First-principles data

Q: What does GGA-PBEsol give for the (101) face of Mn₂NiAl₃ (space group P4/mmm, No. 123) (8.0 Å film)?
A: The calculated bandgap is 0.00 eV.

Q: What does HSE give for the (010) face of ordered Cd₀.₅Zn₀.₅O (space group Pna2₁, No. 33) (3.4 Å film)?
A: The calculated bandgap is 3.21 eV.

Q: What does HSE give for a sheet of CrPS3Te (space group C2/m) (1 layer)?
A: The calculated bandgap is 1.79 eV.

Q: What does HSE give for epsilon-iron monosilicide?
A: The calculated bandgap is 1.46 eV.
Experiment gives FeSi (P213) a band gap of 0.06 eV (B20 cubic chiral, single crystal, electrical resistivity).

Q: What does PBEsol+DMFT give for the (010) face of TaWMo₂ (space group Immm, No. 71) (4.5 Å film)?
A: The calculated bandgap is 0.00 eV.

Task: estimate the GGA-PBEsol result for a (110) slab of WRu₃Al₂ (about 8 Å thick ({110} on the underlying cubic axes), with Cu for the outermost Al).
Answer: calculated bandgap 0.00 eV

Task: estimate the HSE result for the (110) face of ordered RhIn₀.₂Al₀.₈ (space group P4/mmm, No. 123) (8.4 Å film).
Answer: calculated bandgap 0.00 eV

Task: estimate the HSE result for the (001) face of LaY₄P₅ (space group Immm, No. 71) (10.0 Å film).
Answer: calculated bandgap 0.00 eV

Q: What does GGA-PBEsol give for Rh₆CuAl₅ (space group Cmmm, No. 65)?
A: The calculated bandgap is 0.00 eV.

Task: estimate the HISS result for an atomically thin sheet of manganese(II) fluorosulfate (space group P3̄, No. 147) (2 layers).
Answer: calculated bandgap 7.34 eV

Q: What does r²SCAN give for the (110) face of CeAgCd₂ (space group Fm3̄m, No. 225) (5.0 Å film)?
A: The calculated bandgap is 0.00 eV.

Q: What does HSEsol give for MgHf₂Ir₃ (space group P4/mmm, No. 123)?
A: The calculated bandgap is 0.00 eV.

Q: What does HSE12s give for a (100) film of TiWCu (about 8 Å thick (on the ordered crystal's own axes), with Pt for the outermost Cu)?
A: The calculated bandgap is 0.00 eV.

Q: What does HSE give for Hf₃Co₆B₃SiGe₂ (space group Fmm2, No. 42)?
A: The calculated bandgap is 0.00 eV.

Task: estimate the HSE result for the (112̄0) face of ZrAuIn (space group P6₃mc, No. 186) (11.4 Å film).
Answer: calculated bandgap 0.00 eV

Task: estimate the HSE06@PBE result for an atomically thin sheet of antimony(III) selenide.
Answer: calculated bandgap 1.23 eV

Task: estimate the HSE result for Au₆In₂Bi₃Sb (space group Pm, No. 6).
Answer: calculated bandgap 0.00 eV

Task: estimate the r²SCAN result for the (010) face of InAl₂P₃ (space group Cc, No. 9) (17.8 Å film).
Answer: calculated bandgap 1.62 eV

Task: estimate the HISS result for KAuS₃ (space group C2/c, No. 15).
Answer: calculated bandgap 3.18 eV

Q: What does HSE12s give for a (110) film of Pd2AuBi (about 9 Å thick, with Cu for the outermost Au)?
A: The calculated bandgap is 0.00 eV.

Q: What does GAM give for the (100) surface of InCu3Au4Sn4 (space group C2/m) (19.9 Å film)?
A: The calculated bandgap is 0.00 eV.

Q: What does HSE give for the (100) face of Sc₂Ti₂Ge₂N (space group I4/mmm, No. 139) (6.0 Å film)?
A: The calculated bandgap is 0.00 eV.

Q: What does HSE03 give for Au2Ag3Cu2 (space group Cmmm)?
A: The calculated bandgap is 0.00 eV.

Q: What does r²SCAN give for the (001) face of TaNb₁₁ (space group Immm, No. 71) (14.8 Å film)?
A: The calculated bandgap is 0.00 eV.

Task: estimate the GGA-PBEsol result for BaNiGa₂ (space group P2₁/m, No. 11).
Answer: calculated bandgap 0.00 eV

Task: estimate the PBEsol+DMFT result for the (001) face of manganese(II) hexafluorotitanate (space group Fm3̄m, No. 225) (15.8 Å film).
Answer: calculated bandgap 3.68 eV

Task: estimate the HSEsol result for the (100) surface of Pt8Al (space group I4/mmm) (16.5 Å film).
Answer: calculated bandgap 0.00 eV

Task: estimate the HSE result for the (110) face of orthorhombic Ti₃Sn (5.0 Å film).
Answer: calculated bandgap 0.00 eV

Task: estimate the GGA-PBEsol result for the (100) surface of Ag2Cu3 (space group P4/mmm) (9.7 Å film).
Answer: calculated bandgap 0.00 eV

Task: estimate the HSE result for the (100) face of Mg₄Pt₂Ga₃ (space group C2/m, No. 12) (13.6 Å film).
Answer: calculated bandgap 0.00 eV

Q: What does DFT-LDA give for the (010) face of Ca₃Mg₂In₃ (space group Immm, No. 71) (7.4 Å film)?
A: The calculated bandgap is 0.00 eV.

Q: What does HISS give for SrPb₂Te₃ (space group C2/m, No. 12)?
A: The calculated bandgap is 1.86 eV.